With DFT-PBE, we obtain for tetragonal dimanganese antimonide an electronic DOS in a window of about ±0.4 eV centered on the Fermi energy of 0.858 states/eV per atom and a maximum site-projected spin moment of 3.308 μ_B. When Mn2Sb (P4/nmm) is measured, the ordered moment is 3.87 μB (Cu2Sb type, for Mn, M(II) site).

Calculations on the Ag-Au-Sn-Bi compound Ag2Au7Sn2Bi (P3m1, no. 156) (on the lattice of Ag2Cu7Sn2Bi) with DFT-PBE yield an electronic DOS in a window of about ±0.4 eV centered on the Fermi energy of 0.193 states/eV per atom.

With LAK, we obtain for the Au-Cu-Sn compound AuCuSn2 (R3, no. 146) an electronic DOS in a window of about ±0.4 eV centered on the Fermi energy of 0.337 states/eV per atom.

Calculations on NaCu3Ru2S6 (C2/m) (+3.38% shear strain between [100] and [010]) with DFT-PBEsol yield an electronic DOS in a window of about ±0.4 eV centered on the Fermi energy of 0.523 states/eV per atom.

With PBE+D3(BJ), we obtain for TaWMo2S8 (tantalum tungsten molybdenum sulfide) (Pmm2, no. 25) (+1.6% uniaxial strain along [001]) an electronic DOS in a window of about ±0.4 eV centered on the Fermi energy of 0.226 states/eV per atom, a ΔE vs. the undeformed cell of 2.842 meV/atom and a uniaxial stress (tension positive) of 3.325 GPa.

Calculations on CsMnP (cesium manganese phosphide) (P4/nmm, no. 129) (spins alternating (100) planes) with DFT-PBEsol yield an electronic DOS in a window of about ±0.4 eV centered on the Fermi energy of 0.673 states/eV per atom, a maximum site-projected spin moment of 2.633 μ_B and a total energy relative to the ferromagnetically initialized calculation of -7.21 meV per Mn atom. Experiment gives CsMnP (P4/nmm) an ordered moment of 3.55 μB (powder, for Mn, 5 K, neutron diffraction).

Calculations on ordered WSnS1.5Se2.5 (Pm, no. 6) with PBE+D3(BJ) yield an electronic DOS in a window of about ±0.4 eV centered on the Fermi energy of 0.381 states/eV per atom.

With DFT-PBE, we obtain for Zr5CuSb3 (zirconium copper antimonide) (P63/mcm, no. 193) an electronic DOS in a window of about ±0.4 eV centered on the Fermi energy of 0.619 states/eV per atom.

Calculations on Nb2CN (P4/mmm) with DFT-r2SCAN yield an electronic DOS in a window of about ±0.4 eV centered on the Fermi energy of 0.411 states/eV per atom.

With DFT-PBE, we obtain for Sn5Pb7Si4 (tin lead silicide) (P3m1, no. 156) an electronic DOS in a window of about ±0.4 eV centered on the Fermi energy of 0.295 states/eV per atom.

Calculations on ordered Hf0.5Ti0.5WO4 (Cmmm, no. 65) (+1% uniaxial strain along [001], other dimensions held) with DFT-r2SCAN yield an electronic DOS in a window of about ±0.4 eV centered on the Fermi energy of 0.381 states/eV per atom, a ΔE vs. the undeformed cell of 1.456 meV/atom and a uniaxial stress (tension positive) of 4.533 GPa.

Calculations on CSi2 (P3m1, no. 156) with DFT-PBEsol yield an electronic DOS in a window of about ±0.4 eV centered on the Fermi energy of 0.207 states/eV per atom.

Calculations on In3Cu5O4 (indium copper oxide) (P2, no. 3) with DFT-PBE (remark: doubtful) yield an electronic DOS in a window of about ±0.4 eV centered on the Fermi energy of 0.185 states/eV per atom.

Calculations on Ta5MoC6 (tantalum molybdenum carbide) (C2/m, no. 12) (at 20 GPa) with DFT-r2SCAN yield an electronic DOS in a window of about ±0.4 eV centered on the Fermi energy of 0.312 states/eV per atom.

With DFT-PBE, we obtain for Ni9Al2Ge (nickel aluminum germanide) (P-3m1, no. 164) (remark: doubtful) an electronic DOS in a window of about ±0.4 eV centered on the Fermi energy of 0.787 states/eV per atom and a degree of spin polarisation around EF of -20.44 %.

With DFT-PBEsol, we obtain for rhombohedral Bi (R-3m) (remark: doubtful) an electronic DOS in a window of about ±0.4 eV centered on the Fermi energy of 0.168 states/eV per atom.

With LAK, we obtain for Re3P (I-42m) an electronic DOS in a window of about ±0.4 eV centered on the Fermi energy of 0.537 states/eV per atom.

With WC, we obtain for trinickel boride (Pnma, no. 62) (at 6 GPa) an electronic DOS in a window of about ±0.4 eV centered on the Fermi energy of 0.868 states/eV per atom.

With DFT-r2SCAN, we obtain for FeGeSi (Ima2, no. 46) (spins ferromagnetic) an electronic DOS in a window of about ±0.4 eV centered on the Fermi energy of 0.331 states/eV per atom, a degree of spin polarisation around EF of -15.22 % and a maximum site-projected spin moment of 1.440 μ_B.

Calculations on AlB7N6P2 (Pm, no. 6) with PBE+D3(BJ) yield an electronic DOS in a window of about ±0.4 eV centered on the Fermi energy of 0.117 states/eV per atom.

Calculations on ordered CrW0.5Mo0.5N2 (P3m1, no. 156) with MS2 yield an electronic DOS in a window of about ±0.4 eV centered on the Fermi energy of 0.586 states/eV per atom.

With DFT-PBEsol, we obtain for the Nb-Sn compound NbSn2 (Fddd, no. 70) (+2.4% uniaxial strain along [001], other dimensions held) an electronic DOS in a window of about ±0.4 eV centered on the Fermi energy of 0.541 states/eV per atom, a ΔE vs. the undeformed cell of 7.367 meV/atom and a uniaxial stress (tension positive) of 4.304 GPa.

Calculations on the Co-Ag-Al compound CoAgAl2 (P4/mmm, no. 123) (no spin) with DFT-r2SCAN yield an electronic DOS in a window of about ±0.4 eV centered on the Fermi energy of 0.467 states/eV per atom.

Calculations on Ti7C3N4 (R3m) (+1.5% biaxial strain in the (11-20) plane, other dimensions held) with DFT-PBEsol yield an electronic DOS in a window of about ±0.4 eV centered on the Fermi energy of 0.325 states/eV per atom, a ΔE vs. the undeformed cell of 8.988 meV/atom and a mean in-plane stress σ∥ (positive = tensile) of 9.744 GPa.